InGeTe2 (P4/mmm) was studied in r2SCAN+SOC, where its density of states N(E) averaged over approximately EF ± 0.2 eV equals 0.477 states/eV per atom.
Within DFT (PBEsol), CuIn6Sb2 (P-6) is found to have a V/N of 24.8 Å3/atom.
Within rev-vdW-DF2, Mn2GeCl6 (P-31m) (remark: doubtful) is found to have a me* of 4.74 m0.
beta-WP2 (shear strain of +6.75% between the [001] and [100] directions) was studied in PBEsol+SOC, where its density of states N(E) averaged over approximately EF ± 0.2 eV equals 0.184 states/eV per atom.
KBe2BO3F2 (R32) was studied in DFT (PBEsol), where its lowest zone-centre optic mode frequency (negative when imaginary) equals 77.46 1/cm, its orientationally averaged electronic relative permittivity εr,∞ equals 2.221, its orientationally averaged refractive index in the long-wavelength limit equals 1.490 and its ne − no equals -0.092. In the lab, it shows a refractive index of 1.487 (at 400 nm, in the basal plane) and a size of the birefringence of 0.08 (single crystal, at 200 nm).
TiTa3O8 (I-42m) was studied in SevenNet-l3i5 (machine-learned potential) (remark: without LO-TO splitting), where its highest optical phonon frequency at Γ equals 589 1/cm.
Within HSE06+D3(BJ), HoSCl (Pmmn) (external pressure of 8 GPa) is found to have a magnetic moment of 1.33 μB per atom.
GeMg4O5 (I4/mmm) (external pressure of 10 GPa) was studied in DFT (PBEsol), where its RI at 589 nm equals 2.089, its RI at 193 nm equals 2.235 and its absorption index k at 193 nm equals 0.873.
Within HSE06 hybrid DFT, Ni5Rh4Co2 (P-1) is found to have a magnetic moment of 1.18 μB per atom.
Within HSE06 hybrid DFT, Rb3K3H4Br2 (C2) is found to have a V/N of 30.9 Å3/atom.
Within MACE-MPA-0 (machine-learned potential), HgCdBeTe3 (P3m1) is found to have a V/N of 32.0 Å3/atom.
YbKSe2 (P6_3/mmc) was studied in PET-OMat-S (machine-learned potential), where its lowest zone-centre optic mode frequency (negative when imaginary) equals 29.83 1/cm.
C16F8I2 (P2_1/c) was studied in rVV10, where its V/N equals 14.8 Å3/atom. Experimentally, it has a volume of 15.33 Å³/atom (123 K, diffraction).
Within DFT (PBEsol), Ir4Ti3Mg (R-3m) is found to have a V/N of 14.6 Å3/atom.
Within vdW-DF-C09, AuHSe (P-1) is found to have an E_f of 0.18 eV per atom.
AlFeCo7Ta3 (P3m1) was studied in PET-OMat-S (machine-learned potential), where its E_f equals -0.26 eV per atom.